First-principles data

Q: What does PET-MAD-S 1.6 (machine-learned potential) give for In2AsBi (P-4m2)?
A: The volume per atom is 26.5 Å3/atom.

In the lab, unstrained Mg2GeO4 (Fd-3m) shows a volume of 10.01 Å³/atom (diffraction).
Task: estimate the DFT-PBE result for Mg2GeO4 (P-3m1) (+1.6% uniaxial strain along [11-20]).
Answer: volume per atom 11.5 Å3/atom

Task: estimate the DFT-PBE result for YNb3C3 (P-6m2) (+3% isotropic strain within the (0001) plane).
Answer: volume per atom 16.4 Å3/atom

Task: estimate the DFT (LDA) result for half-Heusler TaFeSb.
Answer: volume per atom 16.6 Å3/atom

When unstrained Au3Cu (Pm-3m) is measured, the volume is 17.07 Å³/atom (diffraction).
Q: What does DFT-r2SCAN give for Au3Cu (Pm-3m) (+2% uniaxial strain parallel to [001])?
A: The volume per atom is 16.2 Å3/atom.

Task: estimate the DFT-PBEsol result for Ca6CoNiTi2O12 (R32).
Answer: volume per atom 11.6 Å3/atom

Q: What does PET-OMat-S+D3(BJ) (machine-learned potential) give for CsKH2F4 (I422) (+1.6% isotropic strain within the (001) plane)?
A: The volume per atom is 16.9 Å3/atom.

Q: What does MACE-MPA-0 (machine-learned potential) give for AuSbSSe (R3m) (at p = 1 GPa)?
A: The volume per atom is 29.0 Å3/atom.

Q: What does PBE+D3(BJ) give for WMoC2O2 (Cm)?
A: The volume per atom is 10.9 Å3/atom.

Q: What does DFT-r2SCAN give for BaCaTi2O6 (P4/mmm) (ordered P4/mmm structure with 33% unlike-atom pairs)?
A: The volume per atom is 12.1 Å3/atom.

Task: estimate the PET-OMat-S (machine-learned potential) result for Ga3NAs2 (I-4m2).
Answer: volume per atom 19.1 Å3/atom

Q: What does DFT-PBE give for AlB5P6 (Cm) (+1.6% uniaxial strain parallel to [100])?
A: The volume per atom is 13.3 Å3/atom.

As measured, ZrN (Fm-3m) has a volume of 11.99 Å³/atom (diffraction).
Q: What does DFT-PBEsol give for ZrN (P6_3/mmc)?
A: The volume per atom is 11.8 Å3/atom.

Task: estimate the MACE-MPA-0 (machine-learned potential) result for HfZr2NbN4 (R3m) (+0.75% uniaxial strain parallel to [0001]).
Answer: volume per atom 11.8 Å3/atom

Task: estimate the PET-OMat-S (machine-learned potential) result for WSiC2 (P6_3mc) (+1.5% isotropic strain within the (0001) plane).
Answer: volume per atom 12.0 Å3/atom

Q: What does MACE-MPA-0 (machine-learned potential) give for Ti3V2CN4 (R-3m) (+2.4% uniaxial strain along [11-20])?
A: The volume per atom is 9.5 Å3/atom.